ordered Hf0.5Zr2.5Ru2 in P4/mmm / MACE-MPA-0 (machine-learned potential) / formation energy -0.50 eV per atom
Ti2VSn in P4/mmm, (110) surface, 9.3 Å film / HSE / D(E) averaged from about 0.2 eV below to about 0.2 eV above E_F 0.786 states/eV per atom
RbYIn2Cl6 in R3, neutral Y self-interstitial, pure-element reservoirs, 30-atom supercell / GGA-PBEsol / formation enthalpy 0.01 eV
ordered Sn0.5Ge0.5O2(100) surface in Pmmm, t_film = 7.6 Å / HSE / valence band maximum below the vacuum level 7.63 eV
ordered ZnSe0.4Te0.6 in Imm2 / SevenNet-l3i5 (machine-learned potential) / lowest optical-branch frequency at the BZ center (negative for an imaginary mode) 41.40 cm^-1
WTi2VC4(11-20) surface in R3m, t_film = 7.5 Å / PET-OMAD-S (machine-learned potential) / E_surf 3.41 J m-2
Mg2SiO4 in Cmc21, Pd incorporated on the Si sublattice, 25% Pd doping / HSE / lattice parameter a 2.808 Å / b 9.451 Å / lattice parameter c 9.472 Å / average distance from the dopant site to its 6 nearest neighbors 1.975 Å / relative change in volume per atom 3.865 %
Hf5Ge3 in P63/mcm, Ni substituting for Ge, 1 in 12 / SevenNet-l3i5 (machine-learned potential) / substitutional energy 0.94 eV
InS in R-3m / rVV10 / volume per atom 27.5 A^3/atom [lab value: InS (Pnnm): volume = 23.29 Å³/atom (diffraction)]
hexagonal CdS, Ge incorporated on the Cd sublattice, 1 in every 18 substituted / r²SCAN / substitutional energy 2.01 eV
Cd3SeTe2(010) surface in Cc, t_film = 6.7 Å / HISS (remark: doubtful: it includes the strain energy of another functional's geometry) / E_surf 0.33 J m-2
MnFe3Ni2(110) surface in P4mm, t_film = 8.0 Å / r²SCAN / net magnetic moment μ 2.41 μB/atom
CsHIF7 in P-1, (010) surface, 15.5 Å film / r2SCAN+SOC (remark: doubtful: it includes the strain energy of another functional's geometry) / E_surf 0.17 J m-2
CaMnRuSi2(100) surface in I-4m2, t_film = 6.0 Å / r²SCAN / calculated band-gap energy 0.00 eV
K2PbSeTe in P21/m / GW (G0W0@PBEsol) / calculated band-gap energy 1.82 eV
Hf2ZnC(001) surface in Cmcm, t_film = 4.5 Å / r²SCAN / mean NN distance 2.356 Å / slab thickness between the outermost nuclei 2.392 Å / shortest nearest-neighbor distance 2.239 Å